DFT results

UCuP2 [I4/mmm], +1.5% biaxial strain in the (001) plane / DFT-HSE06 / N(E) within ~0.2 eV of EF 0.244 states/eV per atom / spin polarization near the Fermi level 31.19 % / highest spin magnetic moment among all atomic sites 1.896 μB
C12H14N4O6Hg [P-1] / rVV10 / G_VRH 6.44 GPa / Young's modulus (Voigt–Reuss–Hill average) 17.11 GPa / polycrystalline Poisson's ratio ν (Hill average) 0.328
Ga3AlPAs3 [P3m1], -1% (10-10) biaxial strain / SCAN+rVV10 / harmonic average of the effective mass of holes over crystal directions 0.194 m_e
Ta3Cu5 [P4/mmm], +1.6% (001) biaxial strain / optB88-vdW / calculated E_gap 0.0 eV
Ga2Si2O7 [C2/m], -1.2% uniaxial strain along [001] / DFT-HSE06 / calculated E_gap 5.7 eV
Na2BaSrB2O6 [Cm], -2% (100) biaxial strain / DFT-HSE06 / lattice parameter a 9.506 Å / lattice parameter b 5.377 Å / lattice parameter c 6.037 Å / ρ 4.253 g/cm3 / average nearest-neighbor distance 1.742 Å / shortest center-to-vertex distance in the Ba coordination polyhedron 2.705 Å
gadolinium cuprate (Gd2CuO4) [I4/mmm], under uniaxial strain of -0.8% in the [100] direction / MACE-MPA-0 (machine-learned potential) / atomic volume 13 Å^3/atom [expt.: unstrained Gd2CuO4 (I4/mmm): volume 12.75 Å³/atom (diffraction)]
OsFeNi4 [Pmmm] / DFT-PBEsol / formation energy from the elements 0.0 eV/atom
C8H4Cl2N2 [C2/c], 2 GPa / PBEsol0 / calculated E_gap 3.8 eV
MnFeCo2Ni4 [Pmm2] / PET-OMat-S (machine-learned potential) / incompressibility 176 GPa
Ta2AlC MAX phase [P6_3/mmc] / DFT-HSE06 / incompressibility 207 GPa [expt.: bulk modulus 251 GPa (MAX phase)]
Zr4N3 [C2/m] / DFT-r2SCAN / lattice parameter a 10.79 Å / lattice parameter b 3.260 Å / lattice parameter c 5.615 Å / ρ 6.966 g/cm3 / average nearest-neighbor distance 2.247 Å / lattice angle β of the conventional cell 100.8 °
Li2AlGaSSe3 [P1] / r2SCAN0 / calculated E_gap 4.8 eV
Ni5Cu [P-6m2] / vdW-DF2 / magnetization M 0.4 μB per atom
MgPbSe2 [I-42d] / DFT-PBEsol / formation energy from the elements -0.7 eV/atom
TiTe [Cmcm] / DFT (LDA) / N(E) within ~0.4 eV of EF 0.750 states/eV per atom